{"compound": "Ag2(BF4)F2", "space_group": "Pmc21", "method": "r2SCAN", "logarithmic volume derivative of the magnetic moment": 0.01, "hydrostatic bulk modulus [GPa]": 41.4}
{"compound": "Mn2Ti3W(PO4)6", "space_group": "R3", "method": "r2SCAN+U", "logarithmic volume derivative of the magnetic moment": 0.11, "hydrostatic bulk modulus [GPa]": 127}
{"compound": "Mn4ZnSiC2", "space_group": "P-6m2", "method": "r2SCAN", "logarithmic volume derivative of the magnetic moment": 0.74, "hydrostatic bulk modulus [GPa]": 167}
{"compound": "CePd2Al", "space_group": "Pnma", "method": "r2SCAN", "logarithmic volume derivative of the magnetic moment": 0.84, "hydrostatic bulk modulus [GPa]": 92.7}
{"compound": "Ni2PtIn", "space_group": "P4/mmm", "method": "r2SCAN", "logarithmic volume derivative of the magnetic moment": 1.67, "hydrostatic bulk modulus [GPa]": 184}
{"compound": "Ba8In2P", "space_group": "C2/m", "method": "r2SCAN", "logarithmic volume derivative of the magnetic moment": -0.21, "hydrostatic bulk modulus [GPa]": 11.5}
{"compound": "Ba2ScAg3Sb4", "space_group": "P-4m2", "method": "r2SCAN+rVV10", "logarithmic volume derivative of the magnetic moment": -2.13, "hydrostatic bulk modulus [GPa]": 53.8}
{"compound": "SrY(BO3)2", "space_group": "C2/c", "method": "r2SCAN", "logarithmic volume derivative of the magnetic moment": 0.14, "hydrostatic bulk modulus [GPa]": 68.7}
{"compound": "Y2CoIr3P4", "space_group": "P-4m2", "method": "r2SCAN", "logarithmic volume derivative of the magnetic moment": 2.14, "hydrostatic bulk modulus [GPa]": 182}
{"compound": "NbVMnNi9", "space_group": "R3m", "method": "r2SCAN", "logarithmic volume derivative of the magnetic moment": 0.41, "hydrostatic bulk modulus [GPa]": 217}
{"compound": "CaCu5-type YNi5", "method": "r2SCAN", "logarithmic volume derivative of the magnetic moment": 1.33, "hydrostatic bulk modulus [GPa]": 164}
{"compound": "ZrCr3", "space_group": "R-3m", "method": "r2SCAN", "logarithmic volume derivative of the magnetic moment": 1.63, "hydrostatic bulk modulus [GPa]": 84.5}
{"compound": "WFe4Pd", "space_group": "F-43m", "method": "r2SCAN", "logarithmic volume derivative of the magnetic moment": 1.21, "hydrostatic bulk modulus [GPa]": 189}
{"compound": "FeCo6", "space_group": "I4/mmm", "method": "r2SCAN", "logarithmic volume derivative of the magnetic moment": 0.56, "hydrostatic bulk modulus [GPa]": 195}
{"compound": "Ti3Co4Ge2Si2", "space_group": "Immm", "method": "r2SCAN", "logarithmic volume derivative of the magnetic moment": 4.68, "hydrostatic bulk modulus [GPa]": 172}
{"compound": "ScCo4Al3", "space_group": "P4/mmm", "method": "r2SCAN", "logarithmic volume derivative of the magnetic moment": 4.93, "hydrostatic bulk modulus [GPa]": 141}
{"compound": "Co7Ni2", "space_group": "P-31m", "method": "r2SCAN", "logarithmic volume derivative of the magnetic moment": 0.51, "hydrostatic bulk modulus [GPa]": 215}
{"compound": "C15 TiFe2", "measured": "TiFe2 (P63/mmc): bulk modulus = 193 GPa (powder, energy-dispersive XRD in diamond anvil cell)", "method": "r2SCAN", "logarithmic volume derivative of the magnetic moment": 1.19, "hydrostatic bulk modulus [GPa]": 145}
{"compound": "Sr5La", "space_group": "Amm2", "method": "r2SCAN", "logarithmic volume derivative of the magnetic moment": 0.27, "hydrostatic bulk modulus [GPa]": 13.7}
{"compound": "CoPd2", "space_group": "I4/mmm", "method": "r2SCAN", "logarithmic volume derivative of the magnetic moment": -0.01, "hydrostatic bulk modulus [GPa]": 174}
{"compound": "CrRu5Al4", "space_group": "P4/mmm", "method": "r2SCAN", "logarithmic volume derivative of the magnetic moment": 3.39, "hydrostatic bulk modulus [GPa]": 224}
{"compound": "Bi12ZnO20", "space_group": "I23", "method": "r2SCAN", "logarithmic volume derivative of the magnetic moment": 8.56, "hydrostatic bulk modulus [GPa]": 65.6}
{"compound": "ScMg2Sb", "space_group": "P4/mmm", "method": "r2SCAN", "logarithmic volume derivative of the magnetic moment": 2.88, "hydrostatic bulk modulus [GPa]": 56.8}
{"compound": "ScNiPtIn", "space_group": "F-43m", "method": "r2SCAN", "logarithmic volume derivative of the magnetic moment": 5.37, "hydrostatic bulk modulus [GPa]": 144}
{"compound": "ScMnB4", "space_group": "Pbam", "method": "r2SCAN", "logarithmic volume derivative of the magnetic moment": 2.20, "hydrostatic bulk modulus [GPa]": 216}
{"compound": "Fe3Co8Ga5", "space_group": "R-3m", "method": "r2SCAN", "logarithmic volume derivative of the magnetic moment": 0.81, "hydrostatic bulk modulus [GPa]": 190}
{"compound": "V2CrRu", "space_group": "P4/mmm", "method": "r2SCAN", "logarithmic volume derivative of the magnetic moment": 9.65, "hydrostatic bulk modulus [GPa]": 170}
{"compound": "Ti4TaPd3", "space_group": "Pmmm", "method": "r2SCAN", "logarithmic volume derivative of the magnetic moment": 1.05, "hydrostatic bulk modulus [GPa]": 158}
{"compound": "Sr2MnGaSe5", "space_group": "Cmc21", "method": "r2SCAN+rVV10", "logarithmic volume derivative of the magnetic moment": 0.31, "hydrostatic bulk modulus [GPa]": 45.5}
{"compound": "Ta4Nb5V", "space_group": "P4/mmm", "method": "r2SCAN", "logarithmic volume derivative of the magnetic moment": 5.09, "hydrostatic bulk modulus [GPa]": 172}
{"compound": "La2RhIr3Sb4", "space_group": "P-4m2", "method": "r2SCAN", "logarithmic volume derivative of the magnetic moment": 2.39, "hydrostatic bulk modulus [GPa]": 135}
{"compound": "ZrFeAl4", "space_group": "Pmma", "method": "r2SCAN", "logarithmic volume derivative of the magnetic moment": 6.64, "hydrostatic bulk modulus [GPa]": 112}